DFT-r2SCAN gives the Mg-Ag-Be compound Mg4Ag11Be in Amm2 a mass density of 7.88 g/cm^3, a formation energy with respect to competing phases of 58 meV/atom, an atomisation energy per atom of 2.71 eV/atom and a Fermi-level density of states of 0.25 per eV per atom.

DFT-HSE06 gives Sn4Pt4Te3S in R3 a calculated E_g of 0.31 eV.

DFT-r2SCAN predicts that ZrHfSiS2 in P4/nmm has a total magnetic moment per atom of 0.00 μB/atom.

r²SCAN+rVV10 predicts that AsI3 in R-3 has a total magnetic moment per atom of 0.00 μB/atom.

r²SCAN+rVV10 predicts that zinc indium aluminum selenide (Zn2InAl3Se8) in P1 has a shear modulus of elasticity of 24 GPa and a Young's modulus (Y) of 61 GPa.

HSEsol gives Ti2GeO6 in I41/amd a ΔE_f of -2.76 eV/atom.

RPA, on RPBE's structures gives the (001) surface of K2Sc3Zr6O6N6 in Cm (sites: 1) a CO adsorption energy E_ads calculated within the random-phase approximation (RPA) of -0.08 eV.

DFT-HSE06 gives AgC4N3 in Ima2 a calculated E_g of 4.70 eV.

DFT-r2SCAN predicts that holmium rhodium silicide (Ho3Rh2Si3) in Cmcm has a mass density of 8.70 g/cm^3, a formation energy with respect to competing phases of 4 meV/atom and a Fermi-level density of states of 0.46 per eV per atom.

DFT-r2SCAN gives the (11-20) facet of Y-Hf compound YHf2 in P6/mmm a vacuum work function of 3.91 eV.

r²SCAN0 predicts that cesium silver bismuth fluoride (CsAg7Bi8F32) in Cm has a total magnetic moment per atom of 0.00 μB/atom.

DFT-r2SCAN predicts that the Mg-Cu-Ga compound Mg3Cu3Ga8 in Immm has a volume per atom of 16.3 Å³ per atom.

DFT-r2SCAN gives zinc aluminum sulfide (Zn2Al2S5) in P21 a ΔE_f of -1.15 eV/atom.

DFT-r2SCAN gives the (10-14) facet of sodium indium selenide (NaInSe2) in R-3m an ionization potential (IP) of 5.42 eV.

DFT-r2SCAN predicts that the (1 0 0) half-Heusler PtScSb surface in F-43m (remark: on (100), next to Pt) has a final-state energy for H2 dissociation onto adjacent sites (r2SCAN) of -0.75 eV.

DFT-HSE06 predicts that magnesium cadmium selenide (MgCd2Se3) in Cmc21 (carriers: holes) has a m_h* in the lightest direction (HSE06) of 1.04 m₀, a largest principal hole effective mass (HSE06) of 1.14 m₀, an assured DOS mass m_d* for holes from HSE06 of 1.19 m₀, a N_v*K* for holes (HSE06) of 1.1, an assured N_v*K* for holes (HSE06) of 1.1 and a smallest HSE06 direct gap between the top two valence bands near the band edge of 0.02 eV.

r²SCAN+U predicts that Mo2HfMnZn2Ba6O18 in Immm has a bulk modulus B of 141 GPa.

an estimate of Ce³⁺'s light (r²SCAN+U ΔSCF and a learned potential's force constants, scaled to measurement) predicts that Ca3Ba3Li8Si4N12 in P2 has a predicted energy of the 5d–4f luminescence of Ce³⁺ of 1.81 eV.

DFT-r2SCAN predicts that cadmium titanium nitride (Cd2Ti4N3) in R-3m has a volume per atom of 12.7 Å³ per atom.

DFT-r2SCAN predicts that Ti3Hf3C5O in Cm has a total magnetic moment per atom of 0.00 μB/atom.

r²SCAN+rVV10 gives Tl2Ag2HfTe4 in P42/mcm a mass density of 7.49 g/cm^3 and an atomisation energy per atom of 3.53 eV/atom.

DFT-r2SCAN predicts that MgNb2O4 in Pnnm has a bulk modulus B of 178 GPa.

DFT-r2SCAN gives calcium hafnium oxide (Ca2Hf3O8) in C2/m a volume per atom of 14.1 Å³ per atom.

r²SCAN+rVV10 predicts that potassium lithium cadmium telluride (KLiCdTe2) in Cmc21 has a shear modulus of elasticity of 9 GPa and a Young's modulus (Y) of 25 GPa.

DFT (LDA) gives the (2 1 0) pyrite-type NiAs2 surface (without spin polarization) a vacuum work function of 5.06 eV.

DFT-r2SCAN predicts that calcium praseodymium aluminum oxide (CaPrAlO4) in I4mm has a volume per atom of 11.9 Å³ per atom.

DFT-r2SCAN gives gadolinium molybdenum nitride (GdMoN3) in C2/c a mass density of 6.54 g/cm^3, a formation energy with respect to competing phases of -85 meV/atom and an atomisation energy per atom of 5.88 eV/atom.

DFT-r2SCAN predicts that V_N⁰ in aluminum zirconium nitride (AlZr6N4) in Cmcm has a vacancy-induced change in total magnetic moment of 0.00 μB.

DFT-r2SCAN predicts that the (10-12) surface of Ti8P9 in P63/mmc has a vacuum work function of 4.42 eV.

DFT-r2SCAN predicts that the (0 0 1) Ba8SiO6 surface in I4/mmm has an adsorption energy of the undissociated CH4 molecule with the r²SCAN meta-GGA of -0.09 eV.

an optimally tuned hybrid (PBE-based, with a spin-orbit correction) predicts that Sc2AlSiSe4 in P-3m1 has an excess of the minimum direct energy gap over E_g as predicted by the optimally tuned hybrid of 0.62 eV.

DFT-r2SCAN predicts that the (1 1 0) facet of Pt-Cu-Au compound PtCuAu6 in Fm-3m has a vacuum work function of 5.10 eV.